A neutral Si vacancy (VSi) in tetragonal SrMo₂Si₂C (P4/mmm, no. 123) (vs. pure elements, 24 atoms/cell) was studied in HSE06 (remark: doubtful: it includes the strain energy of another functional's geometry), where its formation energy equals 2.10 eV. Within HSE06, the hexagonal CaHSBr (11-20) surface (P6₃mc, no. 186) (slab thickness = 4.3 Å) is found to have an ionization energy of 7.67 eV. Within PET-MAD-S 1.6 (machine-learned potential), Sc4Ir2Pt (R-3m) (remark: without LO-TO splitting) is found to have a highest zone-center phonon of 274 cm⁻¹. Within PBEsol, a Na atom occupying an Al lattice site (NaAl) in chalcopyrite silver aluminium diselenide (I-42d, no. 122) (1 out of 8) is found to have a calculated widest gap near the Fermi level of 1.112 eV and a calculated gap between filled and empty levels of 0.000 eV. When undoped AgAlSe2 (I-42d) is measured, the band gap is 2.55 eV. A sheet of hexagonal TaSe₂ (tantalum(IV) selenide) (P-6m2, no. 187) (layer count 3) was studied in r2SCAN+rVV10, where its cleavage energy equals 0.39 J/m². Within DD-r2SCANH, a Sb atom occupying a Te lattice site (SbTe) in tetragonal Cs₂TeI₄ (I4/mmm, no. 139) (1 out of 4) is found to have a calculated widest gap near the Fermi level of 3.109 eV, a calculated gap between filled and empty levels of 3.109 eV, a net spin moment of the cell of 1 μB and a largest spin moment on one atom of 0.585 μB. A neutral V vacancy in VRh2Ga (I4/mmm) (32-atom cell, from the pure elements) was studied in SevenNet-0 (machine-learned potential), where its formation energy equals 0.94 eV. monoclinic La₄PTe₃ (C2/m, no. 12) was studied in rMS-RPBEl, where its density of states within about 0.4 eV of the Fermi level equals 0.496 states/eV per atom. The (110) surface of Ti2GeSi3 (Pmm2) (4.5 Å film) was studied in PBEsol, where its density of states within about 0.2 eV of the Fermi level equals 0.655 states/eV per atom. Within HSE06, the (11-20) surface of hexagonal scandium palladium silicide (ScPdSi) (P-6m2, no. 187) (slab thickness = 10.6 Å) (remark: doubtful: the cells may differ in a second way, such as a distortion that only some of them made, so their differences needn't come from the stated change) is found to have a work function of 4.18 eV. Within PET-MAD-S 1.6 (machine-learned potential), Te substituting for P in Hg2GeSiP4 (I-4) (1 in 20) is found to have a substitution energy of 0.53 eV. Within HISS+SOC, the (110) surface of tetragonal TaN (tantalum(III) nitride) (I4₁md, no. 109) (slab thickness = 13.3 Å) is found to have an ionization energy of 3.09 eV. Cu2CdHg3Ga2Se8 (C2) was studied in HSE06, where its calculated band gap equals 0.68 eV. Within MGGAC, a sheet of monoclinic VSn₂S₅Se (Cm, no. 8) (layer count 1) is found to have a magnetic moment of 0.11 μB per atom. Sr2FeNbO6 (Fm-3m) was studied in PBEsol, where its density of states within about 0.4 eV of the Fermi level equals 0.304 states/eV per atom, its spin polarisation near the Fermi level equals -92.34 % and its largest spin moment on one atom equals 0.872 μB. Within r2SCAN, the monoclinic Bi₃Sb₂Te₂ (100) surface (C2/m, no. 12) (slab thickness = 14.4 Å) is found to have a work function of 4.00 eV. Pb substituting for Pt (next to 3 Al and 5 Ru) in Ru3Pt4NiAl4 (Cm) (1 in 12) was studied in optB88-vdW (remark: doubtful: it includes the strain energy of another functional's geometry), where its substitution energy equals 1.83 eV. A Te atom occupying a Po lattice site (TePo) in tetragonal K₅CoPoO₂ (P4/mmm, no. 123) (1 out of 4) was studied in EV93, where its net spin moment of the cell equals 8.001 μB and its largest spin moment on one atom equals 1.802 μB. tetragonal Co₄Pd₄PtNi₄ intermetallic (I4/m, no. 87) was studied in PET-OMat-S (machine-learned potential), where its elastic Debye temperature equals 366.8 K. Within PBEsol+SOC, orthorhombic calcium iron nitride (Ca₃FeN₃) (Cmcm, no. 63) is found to have a density of states within about 0.4 eV of the Fermi level of 0.456 states/eV per atom, a largest spin moment on one atom of 1.584 μB and a largest orbital moment on one atom, in size of 0.025 μB. Within r2SCAN+rVV10, rhombohedral tantalum ruthenium cobalt silicide (Ta₂RuCoSi₂) (R-3m, no. 166) is found to have a density of states within about 0.2 eV of the Fermi level of 0.797 states/eV per atom. Within LDA, the (001) surface of tetragonal magnesium copper phosphide (MgCuP) (P4/nmm, no. 129) (slab thickness = 18.3 Å) is found to have an electron affinity of 3.18 eV. Within r2SCAN, a neutral Pt-on-Pd antisite in Pt4PdAu (P4/mmm) (24-atom cell) is found to have a mean outward shift of the defect site's first shell of neighbours of -0.002 Å and a largest shift of a host atom of 0.023 Å. Within r2SCAN+SOC, a B atom occupying a Si lattice site (BSi) (site 1 of 2) in trigonal Ta₂MoSi₂C₅ (P3m1, no. 156) (1 out of 8) (remark: doubtful: it includes the strain energy of another functional's geometry) is found to have a substitution energy of 1.95 eV. Within AM05, monoclinic copper aluminum indium sulfide (Cu₄AlInS₆) (Cm, no. 8) is found to have a density of states within about 0.4 eV of the Fermi level of 0.525 states/eV per atom. A Zr atom occupying a Hf lattice site (ZrHf) in tetragonal SrHfPt intermetallic (P4/nmm, no. 129) (1 out of 8) was studied in HSE06, where its density of states within about 0.4 eV of the Fermi level equals 0.724 states/eV per atom. Within rev-vdW-DF2, TaNb2MoSe8 (Pmm2) is found to have a density of states within about 0.4 eV of the Fermi level of 0.647 states/eV per atom. Se substituting for Te in MgPtTe (F-43m) (1 in 8) was studied in r2SCAN, where its lattice constant a equals 6.326 Å, its mean distance from the doped site to its 4 nearest neighbours equals 2.778 Å and its change in volume per atom equals -1.121 %. Pd2Pt3Ni2 (Fmm2) was studied in PBEsol+DMFT, where its largest lasting moment of a d shell in the paramagnet equals 0.529 μB, its largest instantaneous moment of a d shell equals 1.063 μB and its mass enhancement of the quasiparticles equals 1.595. A Sn atom occupying a Ga lattice site (SnGa) in tetragonal zirconium gallium antimonide (Zr₂GaSb₃) (P-4m2, no. 115) (1 out of 4) was studied in HSE06, where its density of states within about 0.4 eV of the Fermi level equals 0.285 states/eV per atom. Within PBEsol, the (11-20) surface of trigonal CoAu₂CuSn₄ intermetallic (P3m1, no. 156) (slab thickness = 6.2 Å) is found to have a density of states within about 0.2 eV of the Fermi level of 0.678 states/eV per atom. The (110) surface of tetragonal manganese gallium germanide (Mn₂GaGe) (I4mm, no. 107) (slab thickness = 7.7 Å) was studied in r2SCAN, where its surface energy equals 1.11 J/m².